Computed values

Experiment gives Bi2CeLi3 (P-3m1) a volume of 23.63 Å³/atom (200 K, diffraction). According to DFT-HSE06, Bi2CeLi3 (space group P-3m1) has a mean atomic volume of 24 Å3/atom.
At the r2SCAN+SOC level, Mo4Rh (space group R-3m) shows a mean atomic volume of 15 Å3/atom.
At the HSEsol level, Mg2PRu2 (space group P4/mbm) shows a mean atomic volume of 15 Å3/atom.
At the MACE-MPA-0 (machine-learned potential) level, NNbO2Pb (space group I4cm) (remark: doubtful: it relaxed to a cell whose proportions differ from the given one's by over 8%) shows a mean atomic volume of 14 Å3/atom.
In the lab, unstrained AuCaSb (P63/mmc) shows a volume of 23.85 Å³/atom (diffraction). According to GAM, AuCaSb (space group P63mc) (ε_[1-100] = -1.2%, uniaxial) (remark: doubtful: this method may have relaxed the cell to another structure than the given one) has a mean atomic volume of 27 Å3/atom.
According to DFT-r2SCAN, ordered Hg0.2Zn0.8Te (space group R3m) (at a pressure of 1 GPa) has a mean atomic volume of 29 Å3/atom.
At the r2SCAN0 level, ordered AlP0.25As0.25Sb0.5 (space group P-4m2) shows a mean atomic volume of 25 Å3/atom.
At the DFT-r2SCAN level, Al4As4CdS (space group R3m) (biaxial ε∥ = +1.5%, (0001) plane) shows a mean atomic volume of 24 Å3/atom.